DFT results

crystal	space group	system	measured	functional	remark	result
FePt3	I4/mmm	-0.75% (001) biaxial strain	unstrained FePt3 (Pm-3m): ordered moment = 3.3 μB (for Fe)	r²SCAN+rVV10	-	DOS near EF (about ±0.2 eV) 0.811 states/eV per atom; average band velocity magnitude at EF 3.296 10⁵ m/s; spin polarization near the Fermi level -19.63 %; maximum atom-resolved spin moment 3.469 μB; mL (most magnetic element) 0.092 μB; strain energy Es 1.623 meV atom⁻¹
Au4Ni3	Cm	cell parameters taken from Rh4Ni3	-	r²SCAN	-	DOS near EF (about ±0.2 eV) 1.101 states/eV per atom
NbZr2TiN2	Amm2	-	-	mBEEF	-	DOS near EF (about ±0.2 eV) 0.441 states/eV per atom
CoNiRuSi6	Imm2	at 3 gigapascals	-	r²SCAN	-	DOS near EF (about ±0.2 eV) 0.303 states/eV per atom
AuBi	P63/mmc	-	-	WC+SOC	-	DOS near EF (about ±0.2 eV) 0.423 states/eV per atom
AlB2-type B2Mn	-	-	ordered moment = 2.6 μB (powder, for Mn, neutron diffraction)	DFT-LDA	not the ground state	DOS near EF (about ±0.2 eV) 0.323 states/eV per atom; average band velocity magnitude at EF 4.980 10⁵ m/s; spin polarization near the Fermi level -3.99 %; maximum atom-resolved spin moment 1.585 μB
As2CrZr6	P-62m	-	-	r²SCAN	-	DOS near EF (about ±0.2 eV) 0.816 states/eV per atom
Ag3Zn	Pm-3m	-	-	GGA-PBEsol	-	DOS near EF (about ±0.2 eV) 0.266 states/eV per atom; average band velocity magnitude at EF 11.79 10⁵ m/s
kotulskite (PdTe)	P63/mmc	-	-	rVV10	-	DOS near EF (about ±0.2 eV) 0.540 states/eV per atom; average band velocity magnitude at EF 5.557 10⁵ m/s
Ir3Ru3V2	R-3m	sheared by +3.6% between the [0001] and [11-20] axes	-	PBEsol+SOC	-	DOS near EF (about ±0.2 eV) 0.784 states/eV per atom
Ag2Al6CoRu	P3m1	-	-	HSE	-	DOS near EF (about ±0.2 eV) 0.274 states/eV per atom
Sc3O	R-3c	-	-	GGA-PBEsol	-	DOS near EF (about ±0.2 eV) 1.092 states/eV per atom
ZrTa2Fe3	P4/mmm	-	-	MN15-L	doubtful	DOS near EF (about ±0.2 eV) 0.806 states/eV per atom; spin polarization near the Fermi level -31.40 %; maximum atom-resolved spin moment 2.353 μB
AgCu2	I4/mmm	cell parameters taken from Pd2Ag	-	rMS-RPBEl	-	DOS near EF (about ±0.2 eV) 0.338 states/eV per atom; average band velocity magnitude at EF 9.540 10⁵ m/s
AsGaRh5	P4/mmm	-	-	GGA-PBEsol	-	DOS near EF (about ±0.2 eV) 0.846 states/eV per atom
TiW2S2Se4	P3m1	-	-	rMS-RPBEl	-	DOS near EF (about ±0.2 eV) 0.254 states/eV per atom